{"formula": "V₂Pt₃", "sg": "I4/mmm", "xc": "r2SCAN meta-GGA", "cell volume per atom [Å³ per atom]": 14.4}
{"formula": "ordered ScIn₀.₉₃₇₅Al₀.₀₆₂₅O₃", "sg": "R3", "xc": "r2SCANh", "cell volume per atom [Å³ per atom]": 12.0}
{"formula": "Y₆SbS₄", "sg": "C2/m", "xc": "r2SCAN meta-GGA", "cell volume per atom [Å³ per atom]": 24.2}
{"formula": "CuCrF₆", "sg": "R-3", "xc": "r2SCAN+U", "cell volume per atom [Å³ per atom]": 11.1}
{"formula": "Cs₂MnCl₆", "sg": "Fm-3m", "xc": "r2SCAN+U+rVV10", "cell volume per atom [Å³ per atom]": 28.6}
{"formula": "ordered TiSn₀.₂₅Si₁.₇₅", "sg": "P-1", "xc": "r2SCAN meta-GGA", "cell volume per atom [Å³ per atom]": 15.1}
{"formula": "CaHf(BO₃)₂", "sg": "R-3", "xc": "DFT-LDA", "cell volume per atom [Å³ per atom]": 10.8}
{"formula": "FeTaO4", "sg": "I41md", "xc": "r2SCAN meta-GGA", "cell volume per atom [Å³ per atom]": 11.1}
{"formula": "RaY₂O₂", "sg": "I4/mmm", "xc": "r2SCAN+rVV10", "cell volume per atom [Å³ per atom]": 29.3}
{"formula": "LaZn₄Ga₃", "sg": "P4/mmm", "xc": "r2SCAN+rVV10", "cell volume per atom [Å³ per atom]": 18.3}
{"formula": "LaZn₃As₃", "sg": "Pnma", "expt.": "volume = 21.41 Å³/atom (296 K, diffraction)", "xc": "r2SCAN meta-GGA", "cell volume per atom [Å³ per atom]": 21.4}
{"formula": "W₁₅RhC₁₆", "sg": "Fmm2", "xc": "r2SCAN meta-GGA", "cell volume per atom [Å³ per atom]": 10.4}